compound & symmetry & system & method & remark & result & experiment \\
\hline
In$_{2}$Ba$_{3}$O$_{6}$ & I4/mmm & - & BEEF-vdW & - & average volume per atom 18.1 A^3/atom & volume 17.29 Å³/atom (diffraction) \\
CuCdPt$_{2}$ & P4mm & - & LDA & - & mean density of states in a window of roughly ±0.2 eV centred on E$_{F}$ 0.480 states/eV per atom; ⟨v$_{F}$⟩ 6.734 10⁵ m/s & - \\
MoHfGe$_{2}$ & Imm2 & - & PET-OMat-S (machine-learned potential) & - & VRH shear modulus G 26.54 GPa; VRH Young's modulus 74.61 GPa; Voigt-Reuss-Hill Poisson ratio ν$_{VRH}$ 0.406; longitudinal sound velocity v$_{l}$ (polycrystalline) 4.194 km s⁻¹; transverse acoustic velocity v$_{T}$ in polycrystalline form 1.672 km s⁻¹; Debye temperature from elastic wave velocities 213.8 K & - \\
Al$_{3}$GaBP$_{5}$ & R3m & (0001) plane strained biaxially by +2%, remaining dimensions unchanged & r²SCAN & doubtful & static ε$_{r}$ 10.7 & - \\
MgLaSn2 & P4/mmm & - & r²SCAN & - & average volume per atom 27.0 A^3/atom & - \\
HfLi$_{2}$CaSrSe$_{5}$ & Cm & - & r²SCAN & - & electron band mass 0.43 m_e & - \\
InY$_{3}$S$_{6}$ & R3 & - & evGW@r²SCAN & - & calculated E$_{gap}$ 3.56 eV & - \\
Sr2ZnBi2 & Cmc21 & - & SevenNet-l3i5+D3(BJ) (machine-learned potential) & doubtful: it relaxed to a cell whose proportions differ from the given one's by over 8% & formation energy -0.67 eV/atom & - \\
K$_{2}$SbO$_{3}$F & I4mm & - & HSE06 & doubtful & calculated E$_{gap}$ 2.85 eV & - \\
BaSr2Al3Sn3H3 & R3 & - & PBEsol & - & formation energy -0.51 eV/atom & - \\
w-AlN & - & - & PET-MAD-S 1.6 (machine-learned potential) & - & average volume per atom 10.4 A^3/atom & volume 10.43 Å³/atom (diffraction) \\
Nb2O2IBr3 & P1 & - & rVV10 & - & VRH shear modulus G 21.82 GPa; VRH Young's modulus 53.96 GPa; Γ-point frequency of the computational cell's topmost phonon branch 436.8 cm-1; NbOBr$_{2}$–NbOI$_{2}$ mixing energy (C2 endmembers as reference) 1.444 meV per atom; Voigt-Reuss-Hill Poisson ratio ν$_{VRH}$ 0.237 & - \\
Al$_{3}$ZnSc$_{2}$ & Pmm2 & - & optB88-vdW & doubtful: it includes the strain energy of another functional's geometry & formation energy -0.51 eV/atom & - \\
HgCd$_{2}$Se$_{2}$Te & Cm & - & vdW-DF-C09 & - & average volume per atom 30.0 A^3/atom & - \\
CsPtH2 & Cmcm & - & HSE06 & - & calculated E$_{gap}$ 0.00 eV & - \\
TiSnO$_{3}$ & P2$_{1}$/m & under biaxial strain of -2.4% in the (010) plane & mBJ & - & calculated E$_{gap}$ 2.08 eV & unstrained TiSnO3 (R-3): band gap 1.82 eV (powder, diffuse reflectance) \\
In2GaF5 & I4mm & - & LDA & - & lowest zone-centre optic mode frequency (negative when imaginary) 39.04 cm-1 & - \\
SnIrCa & P4/nmm & - & r²SCAN+SOC & - & mean density of states in a window of roughly ±0.2 eV centred on E$_{F}$ 0.485 states/eV per atom & - \\
YLa$_{2}$O$_{3}$ & C2/m & - & PBEsol & - & calculated E$_{gap}$ 0.00 eV & - \\
Zn$_{2}$LiRu & P4/mmm & - & HSE06 & - & C$_{33}$ 169.7 GPa; C$_{44}$ 103.8 GPa; Voigt-Reuss-Hill Poisson ratio ν$_{VRH}$ 0.290; longitudinal sound velocity v$_{l}$ (polycrystalline) 5.177 km s⁻¹; transverse acoustic velocity v$_{T}$ in polycrystalline form 2.814 km s⁻¹; Debye temperature from elastic wave velocities 394.5 K & - \\
Co$_{2}$LuLaSi$_{2}$ & Imma & -1.2% [100] uniaxial strain & TM & - & mean density of states in a window of roughly ±0.4 eV centred on E$_{F}$ 0.504 states/eV per atom & - \\
ZnRb$_{2}$O$_{2}$ & Ibam & constrained to the K$_{2}$ZnO$_{2}$ lattice & PBEsol & - & lowest zone-centre optic mode frequency (negative when imaginary) 50.74 cm-1; mean high-frequency relative permittivity 3.625; polarization-averaged long-wavelength refractive index 1.904 & - \\
Hf2MoAg & Fm-3m & - & PBEsol & - & average volume per atom 18.2 A^3/atom & - \\
Ge$_{2}$Pb$_{5}$C & Pmm2 & - & LDA & - & average volume per atom 25.1 A^3/atom & - \\
GaBr$_{2}$I & P$\bar{1}$ & at a pressure of 2 GPa & HSE06+D3(BJ) & - & calculated direct gap E$_{g}$,dir 3.653 eV & - \\
In3GaSe2S2 & R3m & at 3 GPa & HSE06+D3(BJ) & - & lowest zone-centre optic mode frequency (negative when imaginary) 33.48 cm-1 & - \\
In$_{3}$P$_{2}$Sb & Cm & - & Hartree-Fock & - & average volume per atom 29.7 A^3/atom & - \\
Ga$_{3}$Cd$_{3}$Sb$_{3}$Se$_{2}$S & Cm & - & HSE06 & - & average distance between Se and its 4 nearest neighbours 2.640 angstrom; average distance between S and its 4 nearest neighbours 2.541 angstrom & - \\
IrNb & P2$_{1}$/m & - & LDA & - & mean density of states in a window of roughly ±0.2 eV centred on E$_{F}$ 0.698 states/eV per atom; ⟨v$_{F}$⟩ 4.704 10⁵ m/s & - \\
RhMgKH$_{6}$ & F$\bar{4}$3m & - & PBEsol & - & electron band mass 0.52 m_e & - \\
AlGaNP & P3m1 & +4.5% [0001] uniaxial strain & r²SCAN & - & average volume per atom 15.9 A^3/atom & - \\
ordered Sc$_{0.25}$In$_{0.25}$Al$_{0.5}$N & P$\bar{4}$m2 & under biaxial strain of +2.4% in the (001) plane & HSE06 & - & average volume per atom 12.7 A^3/atom & - \\